DFT results

compound  space group  measured  method  result
HgOHF  R3m  -  r2SCAN+rVV10  formation energy -1.10 eV per atom
BeCaO₂  I4̄2d  -  r2SCAN, of the electrons alone, at long wavelengths  refractive index 1.848; birefringence 0.041
AlCu₂Sr  R3̄m  -  r2SCAN meta-GGA  share of sunlight that a flat surface absorbs 33 %; plasmonic quality −ε1/ε2 at 633 nm 0.86; reflectance at 633 nm 61 %; share of daylight that a film 10 nm thick passes 49 %
TlCl  Cmcm  TlCl (Pm-3m): density 7.0183 g/cm³  rev-vdW-DF2  density 6.55 g/cm³; energy above competing phases -184 meV/atom
VClOF6  Pm  -  r2SCAN+D4  net magnetic moment 0.00 μB per atom
Y₃CH₂Cl₂  P3m1  -  DFT (PBE)  formation energy -1.21 eV per atom
TaC  P6₃/mmc  TaC (rock salt, Fm-3m): electron–phonon coupling constant 0.65 (powder, by McMillan's formula, specific heat and Tc with McMillan formula)  linear response in PBEsol  electron-phonon coupling λ 0.29
Ag₂MnP₂  P3̄m1  -  r2SCAN meta-GGA  largest atomic moment 3.56 μB; magnetisation 0.45 T; size of the spin polarisation at Fermi level 54 %; lead of parallel spins over the best other order 47 meV per magnetic atom